Within GGA-PBEsol, hexagonal AgIn3 (P63/mmc) is found to have a crystal density of 7.170 g/cm3, a ⟨d_NN⟩ of 2.859 Å, a lattice constant a of 8.959 Å, a c lattice constant of 3.014 Å and a mean bond length between the Ag site and its 8 nearest neighbours of 2.898 Å.

A sheet of HfSTe (+2.4% biaxial strain in its plane) was studied in GGA-PBEsol, where its EA equals 4.7 eV.

A nanosheet of As2Se3 (arsenic selenide) was studied in HSE06@PBE, where its EA equals 3.5 eV.

Within SevenNet-l3i5 (machine-learned potential), Si5GeN8 (Pm) (-1.6% biaxial strain in the (100) plane) is found to have a ΔE vs. the undeformed cell of 7.537 meV atom⁻¹ and a mean in-plane stress σ_∥ (positive = tensile) of -6.973 GPa.

hexagonal MoReSe4 (P-6m2) was studied in GGA-PBE (remark: doubtful: the smearing may have much effect on the result), where its DOS within ~0.2 eV of E_F equals 0.696 states/eV per atom and its maximum atom-resolved spin moment equals 0.045 μ_B.

Within GGA-PBEsol, orthorhombic MoFe (Cmme) (+1% uniaxial strain along [100]) is found to have a cell volume per atom of 13 Å^3/atom.

Within HSE, monoclinic Cd3Hg2S2Te3 (Cm) (+1.5% biaxial strain in the (001) plane) (remark: doubtful: it includes the strain energy of another functional's geometry) is found to have a ΔE vs. the undeformed cell of -5.649 meV atom⁻¹.

Within LDA, hexagonal InScSe3 (P63/mmc) is found to have a C44 of 22.92 GPa and a ν_VRH of 0.392.

In the lab, unstrained WO3 (P21/c) shows a volume of 13.22 Å³/atom (diffraction). Within GGA-PBE, WO3 (P-421m) (+1.5% biaxial strain in the (001) plane) is found to have a cell volume per atom of 14 Å^3/atom.

Within LDA, monoclinic CuInF4 (C2/m) (-0.8% biaxial strain in the (001) plane) is found to have a cell volume per atom of 13 Å^3/atom.

tetragonal TaNbO5 (I4mm) was studied in r²SCAN, where its lattice constant a equals 5.250 Å, its c lattice constant equals 9.582 Å, its crystal density equals 4.451 g/cm3 and its ⟨d_NN⟩ equals 1.905 Å.

Within LDA, tetragonal PdCoB2 (I-4m2) is found to have a DOS within ~0.2 eV of E_F of 0.286 states/eV per atom.

Within WC, Zn2GaAl3O8 (R-3m) is found to have a theoretical energy band gap of 3.5 eV.

trigonal HfSi3C4 (P3m1) was studied in LDA, where its theoretical minimum direct band gap equals 1.097 eV.

rhombohedral LaYAl2O6 (R32) (-3% uniaxial strain along [0001]) was studied in r²SCAN, where its theoretical energy band gap equals 5.1 eV.

In experiments on Ga0.5Al1.5O3 (alloy, R-3c), the band gap is 7.88 eV (film, XPS energy-loss onset). Within GGA-PBEsol, rhombohedral ordered Ga0.5Al1.5O3 (R3) (+0.75% biaxial strain in the (11-20) plane) is found to have a theoretical energy band gap of 4.7 eV.

A nanosheet of Sb (antimony) was studied in GGA-PBEsol, where its mean 2D Young's modulus equals 39.10 N/m.

tetragonal Li2Pd4BiAsO8 (P4mm) was studied in GGA-PBE, where its hole conductivity effective mass (directional harmonic mean) equals 0.987 m_e.

Within GGA-PBE, In3PAsSb (Imm2) (+1.5% biaxial strain in the (100) plane, other dimensions held) is found to have a ΔE vs. the undeformed cell of 4.575 meV atom⁻¹ and a mean in-plane stress σ_∥ (positive = tensile) of 1.559 GPa.

Within SevenNet-0 (machine-learned potential), Sr2ZrHfO6 (C2/m) is found to have a cell volume per atom of 14 Å^3/atom.

Within GGA-PBE, monoclinic GaAl2BP4 (Pm) (+1% biaxial strain in the (001) plane) is found to have a first-shell P bond distance (max.) of 2.446 Å and a strain along the (001) plane normal of -0.813 %.

orthorhombic Sr2CuTl2O6 (Cmce) (-1.6% uniaxial strain along [010]) was studied in MACE-MPA-0 (machine-learned potential), where its ΔE vs. the undeformed cell equals 1.087 meV atom⁻¹ and its applied uniaxial stress (σ > 0 for tension) equals -1.440 GPa.

orthorhombic RuNiSi2 (Pmn21) was studied in r²SCAN, where its lattice constant a equals 3.033 Å, its unit cell dimension b equals 5.422 Å, its c lattice constant equals 6.197 Å, its crystal density equals 7.038 g/cm3 and its ⟨d_NN⟩ equals 2.333 Å.

tetragonal YNi2Ge2 (I4/mmm) was studied in GGA-PBE, where its DOS within ~0.2 eV of E_F equals 0.671 states/eV per atom.

A nanosheet of SnGeHf2O6 (+1% biaxial strain in its plane) was studied in SCAN (remark: doubtful), where its ionization potential (IP) equals 6.2 eV.

Within GGA-PBEsol, orthorhombic IrCo2NiAl4 (Pmmm) (-2.25% biaxial strain in the (001) plane) is found to have a DOS within ~0.2 eV of E_F of 0.459 states/eV per atom, a spin polarization ratio near the Fermi energy of 2.80 %, a maximum atom-resolved spin moment of 0.134 μ_B, a ΔE vs. the undeformed cell of 6.880 meV atom⁻¹ and a mean in-plane stress σ_∥ (positive = tensile) of -3.706 GPa.

trigonal ordered ReSe0.5Te1.5 (P3m1) was studied in r²SCAN+rVV10, where its net magnetic moment μ equals 0.3 μB per atom.

Within GGA-PBEsol, trigonal ordered Cd0.5Zn0.5S (P3m1) (+2% uniaxial strain along [0001]) (remark: doubtful) is found to have an ε_s of 10.

orthorhombic GeF2 (germanium difluoride) (P212121) was studied in GGA-PBE, where its theoretical energy band gap equals 4.1 eV.

orthorhombic Pb2HfTiO6 (Amm2) was studied in GGA-PBE, where its theoretical energy band gap equals 2.3 eV.

Al8C4S3O (R3m) (+1.5% biaxial strain in the (0001) plane) was studied in GGA-PBEsol, where its cell volume per atom equals 15 Å^3/atom.

tetragonal Zn4HfSiO8 (I-4) was studied in MACE-MPA-0 (machine-learned potential) (remark: without LO-TO splitting), where its top zone-centre optical mode equals 792 cm⁻¹.